formula; space group; experiment; theory; result
B2 ScRu; Pm-3m; a = 3.203 Å (CsCl type); r²SCAN+D4; a-axis length 3.185 angstrom
cotunnite-type CaH2; -; a = 5.97, b = 3.602, c = 6.834 Å (150 K, diffraction, on the paper's own axes); r²SCANh; "a-axis length 5.888 angstrom; b-axis lattice constant 3.555 angstrom; lattice parameter c 6.759 angstrom"
KV4O10; Cmcm; a = 3.678, b = 11.612, c = 18.633 Å (diffraction, on the paper's own axes); DFT-PBE; "a-axis length 3.658 angstrom; b-axis lattice constant 11.441 angstrom; lattice parameter c 20.171 angstrom"
KB3O5; P2_1/c; -; r²SCAN+D3; "a-axis length 9.216 angstrom; b-axis lattice constant 6.624 angstrom; lattice parameter c 21.027 angstrom; unit cell parameter beta 94.64 °"